First-principles data

## brownmillerite Sr2In2O5 in Ima2, No. 46, +1.6% [100] uniaxial strain, lateral dimensions fixed
TPSS results
electron effective mass: 0.29 mₑ

## rhombohedral Sr2LaRuO6 in R-3, No. 148, +3% isotropic strain within the (11-20) plane
DFT (PBEsol) results
remark: doubtful: the gap is so narrow that the bands may be inverted
electron effective mass: 0.78 mₑ

## monoclinic hafnium zirconate in Pc, No. 7, +1.6% [010] uniaxial strain
DFT (PBEsol) results
remark: doubtful
electron effective mass: 1.87 mₑ

## monoclinic MgCdPb2O4 in Pm, No. 6
r2SCAN meta-GGA results
electron effective mass: 0.59 mₑ

## monoclinic Li4Cl3Br in C2/m, No. 12, +2.4% isotropic strain within the (010) plane
DFT (PBEsol) results
electron effective mass: 0.44 mₑ

## Ag2TaNbO6 in R-3
DFT (PBE) results
electron effective mass: 0.45 mₑ

## trigonal In4Te2SeS in P3m1, No. 156, +1.5% biaxial strain in (0001), no Poisson relaxation
r2SCAN meta-GGA results
electron effective mass: 0.09 mₑ

## TiSi2C3 in P3m1, -4.5% biaxial strain in the (0001) plane, other dimensions held
GLLB-SC results
electron effective mass: 1.01 mₑ

## cubic zinc thiochromite in Fd-3m, No. 227, using the CdCr2S4 cell parameters
DFT (PBE) results
electron effective mass: 0.26 mₑ

## monoclinic ScTaCl8 in P2, No. 3, sheared by +2.25% between the [010] and [100] axes
DFT (PBE) results
electron effective mass: 2.75 mₑ

## rhombohedral RuFe3C4 in R3, No. 146, -2.25% isotropic strain within the (11-20) plane
DFT (PBE) results
remark: doubtful: the gap is so narrow that the bands may be inverted
electron effective mass: 1.37 mₑ

## monoclinic Y2In3AlN6 in Cm, No. 8, using the Y2Sc3AlN6 cell parameters
AM05 results
electron effective mass: 0.12 mₑ

## rhombohedral ScGa2AlO6 in R3, No. 146
DFT (PBEsol) results
electron effective mass: 0.36 mₑ

## orthorhombic KScPb2O6 in Amm2, No. 38, using the KScTi2O6 cell parameters
DFT-LDA results
electron effective mass: 0.22 mₑ

## monoclinic YSc2In3N6 in Cm, No. 8
DFT (PBE) results
electron effective mass: 0.15 mₑ

## rhombohedral Zn2SnSiO6 in R3, No. 146
DFT (PBE) results
electron effective mass: 0.23 mₑ

## In2TeSe, nanosheet
DFT (PBEsol) results
electron effective mass: 0.17 mₑ

## Tl2CdTiTe4 in I-42m
revPBE results
remark: doubtful
electron effective mass: 0.42 mₑ

## orthorhombic Ga5AlP3As3 in Pmm2, No. 25, -2% [001] uniaxial strain
DFT (PBE) results
electron effective mass: 0.31 mₑ

## 10H-ZnS in P63mc
DFT (PBE) results
electron effective mass: 0.18 mₑ
lab value: ZnS (F-43m): electron mass 0.2 m_e (infrared cyclotron resonance in pulsed fields)

## trigonal Ga3AlIn2N6 in P31m, No. 157, +3% [1-100] uniaxial strain, lateral dimensions fixed
r2SCAN meta-GGA results
electron effective mass: 0.15 mₑ

## proustite (silver orthothioarsenite), -3.6% biaxial strain in (0001), no Poisson relaxation
r2SCAN meta-GGA results
electron effective mass: 0.50 mₑ

## antifluorite dilithium selenide
DFT (PBE) results
electron effective mass: 0.38 mₑ

## cubic calcium zirconium trioxide in Pm-3m, No. 221, at 1.5 GPa
DFT (PBE) results
electron effective mass: 0.52 mₑ